First-principles data

trigonal CMoNTa (space group P3m1), 6% unlike-species pairs, P3m1 ordering | DFT (PBEsol) | density of states within about 0.4 eV of the Fermi energy: 0.374 states/eV per atom | energy relative to the P3m1 ordering with 12% unlike pairs: 13.60 meV atom⁻¹
tetragonal CoFe13Ir2 (space group P4/mmm) | vdW-DF2 (remark: doubtful: it includes the strain energy of another functional's geometry) | formation enthalpy: 0.06 eV/atom
rhombohedral Mn2MoN (space group R3m), (11-20) biaxial strain, ε = +1% | HSE06 hybrid DFT | theoretical band gap: 0.00 eV
orthorhombic AlHf4In (space group Cmmm) | PET-MAD-S 1.6 (machine-learned potential) | formation enthalpy: -0.22 eV/atom
tetragonal FeS4Zn3 (space group I-42m) | BLYP (remark: doubtful: it includes the strain energy of another functional's geometry) | formation enthalpy: -0.67 eV/atom
rhombohedral BC3Ga4V8 (space group R3m), (0001) biaxial strain, ε = +1.6% | v2-sregTM | theoretical band gap: 0.00 eV
tetragonal Al4Cu2Fe (space group I4/mmm) | OFR2 (remark: doubtful: it includes the strain energy of another functional's geometry) | formation enthalpy: -0.24 eV/atom
tetragonal Al3Au5 (space group P4/mmm) | r²SCAN+SOC (remark: doubtful: it includes the strain energy of another functional's geometry) | formation enthalpy: -0.33 eV/atom
trigonal Cs6OSe2 (space group P-3m1), at p = 1.5 GPa | mBEEF | effective mass of electrons: 0.52 m_e
cubic calcium boride (CaB6) (space group Pm-3m) | DFT-LDA | mean atomic volume: 9.8 Å³/atom [measured: volume 10.17 Å³/atom (diffraction)]
tetragonal MnPRb (space group P4/nmm) | PET-OMat-S (machine-learned potential) | mean atomic volume: 28.4 Å³/atom
tetragonal In5N2P2Sb (space group I-4m2) | PET-OMat-S (machine-learned potential) (remark: without LO-TO splitting) | ω_max(Γ): 410 1/cm
B2 AlIr, under uniaxial strain of +0.75% in the [001] direction | DFT (PBEsol) | theoretical band gap: 0.00 eV
monoclinic AsIn3S3 (space group Cm) | MACE-MPA-0 (machine-learned potential) | mean atomic volume: 29.0 Å³/atom
A15 Nb3Al (space group Pm-3n) | PET-OMat-S (machine-learned potential) | mean atomic volume: 17.7 Å³/atom
CaAs (space group P63/mmc), started as NiAs type | DFT (PBEsol) | theoretical band gap: 0.00 eV